DFT results

LAK predicts that Hg<sub>2</sub>AsCl (P3m1, trigonal) (remark: doubtful: it includes the strain energy of another functional's geometry) has a heat of formation of -0.14 eV atom⁻¹.
PBEsol gives Mg3Zn5O8 (P3m1) (P3m1 order with 12% unlike pairs) a heat of formation of -1.95 eV atom⁻¹.
PBEsol predicts that Cd<sub>3</sub>Zn<sub>3</sub>SeTe<sub>5</sub> (Cm, monoclinic) has a heat of formation of -0.39 eV atom⁻¹.
LDA gives TiTaSi<sub>4</sub> (Amm2, orthorhombic) a heat of formation of -0.51 eV atom⁻¹.
PET-OMat-S (machine-learned potential) gives ordered Mg<sub>1.5</sub>Zn<sub>1.5</sub>P<sub>2</sub> (P-43m, cubic) a heat of formation of -0.28 eV atom⁻¹.
PBEsol gives GaCdInO<sub>4</sub> (R3m, rhombohedral) a heat of formation of -1.55 eV atom⁻¹.
PBEsol predicts that CdZnSi<sub>2</sub>O<sub>6</sub> (R3, rhombohedral) has a heat of formation of -2.17 eV atom⁻¹.
PET-MAD-S 1.6 (machine-learned potential) predicts that InGaAl2Sb4 (P1) (P1 order with 58% unlike pairs) has a heat of formation of -0.24 eV atom⁻¹.
PBE gives MnNi6Al (P4/mmm) a heat of formation of -0.28 eV atom⁻¹.
PBE gives cubic lead titanate (Pm-3m, cubic) (optimization started from an orthorhombic Pmmm cell) a heat of formation of -2.27 eV atom⁻¹. As measured, PbTiO3 (P4mm) has a formation enthalpy of -1194 kJ/mol, or -2.476 eV/atom (298 K, Kubaschewski's thermochemical tables).
rev-vdW-DF2 gives ZrTiPtSe<sub>6</sub> (R3, rhombohedral) a heat of formation of -0.90 eV atom⁻¹.
r2SCAN+D3(BJ) gives MgCdSSe (R3m) (remark: doubtful: it includes the strain energy of another functional's geometry) a heat of formation of -1.16 eV atom⁻¹.
MS2 predicts that LaY<sub>2</sub>N<sub>3</sub> (P-3m1, trigonal) (remark: doubtful: it includes the strain energy of another functional's geometry) has a heat of formation of -1.67 eV atom⁻¹.
MACE-MPA-0 (machine-learned potential) predicts that InAlSe<sub>3</sub> (R3c, rhombohedral) has a heat of formation of -0.59 eV atom⁻¹.
PBE gives a 2D sheet of LaLuGeI<sub>2</sub> a heat of formation of -1.28 eV atom⁻¹.
vdW-DF-C09 gives bismuth tantalate (BiTaO<sub>4</sub>) (P-4m2, tetragonal) (remark: doubtful: it includes the strain energy of another functional's geometry) a heat of formation of -2.22 eV atom⁻¹.
PET-OMat-S (machine-learned potential) predicts that FeGa4 (Im-3m) has a heat of formation of -0.12 eV atom⁻¹.
PBEsol gives ordered Hf<sub>0.5</sub>Zr<sub>0.5</sub>N (Fdd2, orthorhombic) a heat of formation of -1.94 eV atom⁻¹.
PBEsol gives HfGeSiO<sub>6</sub> (P2, monoclinic) a heat of formation of -2.62 eV atom⁻¹.
PBEsol gives palladium diarsenide (PdAs<sub>2</sub>) (C2/c, monoclinic) a heat of formation of -0.27 eV atom⁻¹.
LDA gives Nb<sub>4</sub>ZrN<sub>5</sub> (R-3m, rhombohedral) a heat of formation of -1.58 eV atom⁻¹.
PBEsol gives La<sub>3</sub>Al (Pm-3m, cubic) a heat of formation of -0.19 eV atom⁻¹.
PBEsol gives TaNbO<sub>5</sub> (Pm, monoclinic) a heat of formation of -2.78 eV atom⁻¹.
rev-vdW-DF2 gives PbSi<sub>3</sub>C<sub>2</sub>Ge<sub>2</sub> (P3m1, trigonal) a heat of formation of 0.20 eV atom⁻¹.
PBEsol predicts that Cs2LiGaCl6 (R-3m) has a heat of formation of -1.73 eV atom⁻¹.
PET-MAD-S 1.6 (machine-learned potential) predicts that WMo<sub>2</sub>N<sub>3</sub> (P-6m2, hexagonal) has a heat of formation of -0.44 eV atom⁻¹.
r²SCAN predicts that NbRu (P4/mmm) (remark: doubtful: it includes the strain energy of another functional's geometry) has a heat of formation of -0.23 eV atom⁻¹.
PBE predicts that InCrO3 (R3c) has a heat of formation of -1.71 eV atom⁻¹.
LDA predicts that CuInPI (I2<sub>1</sub>2<sub>1</sub>2<sub>1</sub>, orthorhombic) has a heat of formation of -0.21 eV atom⁻¹.
AM05 predicts that FeNi<sub>2</sub> (Fd-3m, cubic) has a heat of formation of 0.13 eV atom⁻¹.
r2SCAN+D3(BJ) gives BaSrSi4 (P2/m) (remark: doubtful: it includes the strain energy of another functional's geometry) a heat of formation of -0.43 eV atom⁻¹.
PBE predicts that Ca<sub>2</sub>AgGa (Amm2, orthorhombic) has a heat of formation of -0.37 eV atom⁻¹.